MnS$_{2}$ (Pa-3), nonmagnetic calculation
functional: LDA
remark: doubtful
density of states within about 0.4 eV of the Fermi level: 1.217 states/eV per atom

CrSi2-type HfSn$_{2}$, under biaxial strain of +2.4% in the (0001) plane, other dimensions fixed
functional: r2SCAN
remark: doubtful
energy relative to the unstrained cell: 17.99 meV/atom

ZnGaAlO4 (Imma)
functional: PBEsol
bulk modulus: 194 GPa

CrF3 (R-3c), +1.2% biaxial strain in the (0001) plane
functional: PBEsol+U
largest spin moment on one atom: 2.860 μB
experiment: unstrained CrF3 (rhombohedral VF3 type, R-3c): ordered moment 3 μB (for Cr, neutron diffraction)

MoRu$_{3}$ (Imm2), uniaxially strained by +1.5% along [001]
functional: LAK
density of states within about 0.2 eV of the Fermi level: 0.812 states/eV per atom
mean Fermi velocity: 5.087 10⁵ m/s

Pb$_{2}$TiAsO$_{6}$ (Fm-3m), under 4 GPa pressure
functional: LAK
volume: 12.3 Å³/atom

RhNiAl$_{2}$ (C2/m)
functional: PBE
density of states within about 0.2 eV of the Fermi level: 0.577 states/eV per atom
mean Fermi velocity: 4.322 10⁵ m/s

SnZn3O4 (P3m1)
functional: PBE0@PBE
theoretical smallest direct gap: 1.920 eV

Na4BaCS (P-6m2), on the lattice of Na4SrCS
functional: optB88-vdW
density of states within about 0.2 eV of the Fermi level: 0.447 states/eV per atom

monoclinic HfO$_{2}$
functional: r2SCAN
remark: doubtful
hole mass (harmonic mean over directions): 2.545 m_e

In$_{2}$SiS (R3m)
functional: PBEsol
density of states within about 0.2 eV of the Fermi level: 0.184 states/eV per atom
mean Fermi velocity: 3.800 10⁵ m/s

TiVCd (I4mm)
functional: PBEsol
energy of formation: 0.10 eV/atom

NbVN2 (P3m1)
functional: PET-OMat-S (machine-learned potential)
shear modulus (Hill average): 30.17 GPa
Young's modulus (Hill average): 86.49 GPa
elastic constant C11: 244.8 GPa
elastic constant C12: 188.7 GPa
elastic constant C13: 200.4 GPa
elastic constant C33: 294.9 GPa

Mg$_{2}$TiGeO$_{6}$ (R3)
functional: MACE-MPA-0 (machine-learned potential)
remark: without LO-TO splitting
top optical phonon: 684 cm-1

CCr2 (P-3m1)
functional: r2SCAN
remark: without LO-TO splitting
top optical phonon: 708 cm-1

rhombohedral KNbO$_{3}$ (R3m)
functional: PW91
volume: 13.3 Å³/atom
experiment: KNbO3 (P4mm): volume 12.98 Å³/atom (diffraction)

CuGaW$_{2}$O$_{8}$ (C2/c), (100) in-plane biaxial strain of -1%
functional: PBE0
theoretical smallest direct gap: 2.599 eV

Ca$_{3}$La$_{3}$Sn$_{2}$ (Pmmm)
functional: PBEsol
volume: 30.7 Å³/atom

NaCl-type AgF, uniaxially strained by +2.4% along [001]
functional: TPSS
remark: doubtful
density of states within about 0.2 eV of the Fermi level: 0.178 states/eV per atom

zinc-blende ScN
functional: LDA
theoretical band gap: 2.30 eV
experiment: ScN (Fm-3m): band gap 0.9 eV

Sr$_{2}$CaCr$_{6}$O$_{12}$ (P-6)
functional: r2SCAN
net moment: 0.86 μB/atom

PbGe$_{4}$STe$_{4}$ (R3m)
functional: HSE06
theoretical band gap: 1.09 eV

Fe3O4 (F-43m)
functional: PBEsol
net moment: 1.22 μB/atom
experiment: Fe3O4 (spinel, Fd-3m): saturation moment per atom 0.6 μB (from saturation magnetisation)

Ba$_{2}$TiNbS$_{6}$ (P-3m1), uniaxially strained by -1.6% along [1-100]
functional: PBEsol
lattice constant a: 6.669 Å
lattice constant c: 5.693 Å
density: 4.552 g/cm³
mean distance to the nearest neighbour: 2.610 Å
shortest distance from Ba to its first shell of neighbours: 3.330 Å
longest distance from Ba to its first shell of neighbours: 3.432 Å

CuGaSn$_{2}$O$_{6}$ (R3)
functional: r2SCAN+D3(BJ)
theoretical band gap: 0.00 eV

Hf$_{2}$Ti$_{2}$AlN$_{3}$ (P-3m1)
functional: PBEsol
volume: 12.3 Å³/atom

ZrMoCN (P3m1), uniaxially strained by -1.5% along [0001]
functional: PET-MAD-S 1.6 (machine-learned potential)
volume: 11.7 Å³/atom

epsilon-FeSi-type NiSi
functional: LDA
volume: 10.9 Å³/atom
experiment: NiSi (Pnma): volume 12.09 Å³/atom (diffraction)

In$_{2}$SeS (Amm2)
functional: rev-vdW-DF2
volume: 28.4 Å³/atom

PaOBr$_{3}$ (C2/m)
functional: HSE06
theoretical band gap: 3.15 eV

Pt$_{4}$SiGe$_{3}$ (Pm), under biaxial strain of +1% in the (100) plane, other dimensions fixed
functional: r2SCAN
density of states within about 0.2 eV of the Fermi level: 0.234 states/eV per atom

L1₁-ordered PtCu, (0001) in-plane biaxial strain of -1%
functional: PBEsol
mean Fermi velocity: 7.813 10⁵ m/s
energy relative to the unstrained cell: 3.846 meV/atom
mean in-plane stress, positive in tension: -4.455 GPa